Calculated properties

## Rb3MnO4 (space group I-42m), under 2 GPa
PBEsol+U results
largest on-site spin moment: 1.844 μB

## In4Al3P5As2 (space group R3m)
PBEsol results
E_f: -0.3 eV atom⁻¹

## FeCo3Pd (space group P1), P1-type ordering
MACE-MPA-0 (machine-learned potential) results
E_f: 0.1 eV atom⁻¹

## CaEuFe4Si4 (space group Cmmm), (010) biaxial strain, ε = -3%
HSE06 results
remark: doubtful
cell volume per atom: 16 A^3/atom

## P (elemental phosphorus) (space group R-3m)
HSE06+D3 results
cell volume per atom: 28 A^3/atom
lab value: P (Cmce): volume 19.03 Å³/atom (293 K, diffraction)

## hcp cobalt metal
PBEsol+SOC results
net magnetic moment μ: 1.5 μB per atom
lab value: saturation moment per atom 1.7 μB (0 K)

## SrHgGeSe4 (space group Ama2)
PBEsol results
harmonic mean of the directional hole effective masses: 0.566 mₑ

## TiSn2NbSe8 (space group P3m1)
r²SCAN results
remark: doubtful: it includes the strain energy of another functional's geometry
E_f: -0.7 eV atom⁻¹

## SbGa3Se4Te2 (space group Cm)
PBEsol results
remark: doubtful
harmonic mean of the directional hole effective masses: 0.565 mₑ

## PdV7Ge4 (space group P-3m1), lattice fixed to that of PdNi7Ge4
optPBE-vdW results
DOS near EF (about ±0.4 eV): 0.897 states/eV per atom

## Pb7Bi2 (space group P-31m)
r²SCAN results
calculated energy band gap: 0.0 eV

## chalcopyrite zinc tin antimonide, [100] axis strained by +3%, remaining dimensions unchanged
HSE06 results
calculated energy band gap: 0.3 eV
lab value: unstrained ZnSnSb2 (chalcopyrite, I-42d): band gap 0.4 eV